DFT results

Formula	Space group	Case	Functional	Remark	Result	observed
SrZrPt2Zn2	P-3m1	-	DFT-HSE06	-	E_f -0.79 eV/atom	-
ZrNbCB	P4/mmm, no. 123	-	DFT-PBEsol	-	room-temperature resistivity 28.5 uOhm cm	-
V4GeSiN2	P-6m2, no. 187	-	HISS+SOC	-	calculated Eg 0.00 eV	-
Ni2Cl5F3	Cm, no. 8	lattice parameters set to Pd2Cl5F3 values	DFT-r2SCAN	-	net magnetization 0.20 Bohr magnetons per atom	-
Nb4Ir	I4/m	-	DFT-HSE06	-	elastic stiffness c33 332.8 GPa; elastic stiffness c44 64.84 GPa; isotropic Poisson ratio (VRH) 0.339; longitudinal wave velocity of the polycrystalline aggregate 5.473 km s⁻¹; transverse sound velocity vt of the polycrystalline aggregate 2.704 km s⁻¹; Debye temperature from elastic constants 352.0 K	-
Mo3W	Fm-3m, no. 225	-	DFT-HSE06	-	wavenumber of the lowest-lying optical phonon at the Brillouin zone centre (negative if imaginary) 172.5 1/cm	-
LiHgBr3	C2/m, no. 12	ε_biax = +0.5% in the (001) plane	rVV10	without LO-TO splitting	top zone-centre optical mode 270 1/cm	-
Cd2Zn2Se3Te	Cm, no. 8	-	DFT-r2SCAN	-	a 14.13 angstrom; lattice parameter b 4.249 angstrom; lattice parameter c 7.346 angstrom; mass density 5.506 g/cm^3; average nearest-neighbor distance 2.524 angstrom; cell angle beta (conventional cell) 100.1 deg	-
AgCdBi	C2/m, no. 12	-	DFT-PBEsol	-	Debye temperature from elastic constants 132.1 K	-
Sr2Pd2SbAs	C2/m, no. 12	-	r2SCAN+rVV10	doubtful	near-Fermi-level density of states (DOS, window half-width ≈ 0.4 eV) 0.582 states/eV per atom	-
V5Al	Cmmm	-	DFT-PBEsol	-	compression modulus 178 GPa	-
Cs2Li4Br5Cl	I-42m, no. 121	-	DFT-HSE06	-	atomic volume 29.5 Å³/atom	-
BaAu2SnTe4	I222, no. 23	-	DFT-r2SCAN	-	atomic volume 35.6 Å³/atom	-
Na2LiTlI4	Cmmm, no. 65	ε_biax = +0.5% in the (010) plane	DFT-r2SCAN	-	atomic volume 34.9 Å³/atom	-
Cu2Al3	P-3m1, no. 164	under uniaxial strain of +2% in the [11-20] direction, other dimensions fixed	DFT-HSE06	without LO-TO splitting	top zone-centre optical mode 342 1/cm	-
MgAu2Ga	P4/mmm	-	DFT-r2SCAN	-	atomic volume 17.0 Å³/atom	MgAu2Ga (P63/mmc): volume = 17.91 Å³/atom (297 K, diffraction)
Sc2Y	I4/mmm, no. 139	-	optB88-vdW	-	atomic volume 26.4 Å³/atom	-
Ba3Pt2AuAs3	R32, no. 155	-	DFT-r2SCAN	doubtful	enthalpy of mixing ΔH_mix from the P-6m2 end members BaAuAs and BaPtAs -6.535 meV atom⁻¹	-
GaSbTa2O8	P2, no. 3	-	MACE-MPA-0 (machine-learned potential)	doubtful: the cell and its end members may not have kept one structure	enthalpy of mixing ΔH_mix from the Pnc2 end members SbTaO4 and GaTaO4 21.85 meV atom⁻¹	-
Sr2LuBiO6	Fm-3m	-	DFT-PBEsol	-	conduction-band effective mass 0.29 mₑ	-
Sr3CaBr8	I4/mmm, no. 139	-	WC	-	calculated Eg 4.37 eV	-
rhombohedral indium monoselenide	-	under an applied pressure of 6 GPa	r2SCAN+D3(BJ)	-	a 3.878 angstrom; lattice parameter c 23.72 angstrom; mass density 6.250 g/cm^3; average nearest-neighbor distance 2.589 angstrom; distance from indium to the closest atom in its first coordination shell 2.587 angstrom; distance from In to its farthest first-shell neighbor 2.705 angstrom	InSe (rhombohedral, R3m) at ambient pressure: a = 4 Å (X-ray diffraction), density = 5.53 g/cm³
Sr2K2NiO2Se2	I4/mmm, no. 139	-	DFT-r2SCAN	doubtful	wavenumber of the lowest-lying optical phonon at the Brillouin zone centre (negative if imaginary) -40.10 1/cm	-
ZrAl3 (zirconium trialuminide)	R-3m, no. 166	-	HSEsol	-	calculated Eg 0.00 eV	ZrAl3 (tetragonal, I4/mmm): band gap = 0 eV (a metal, no gap)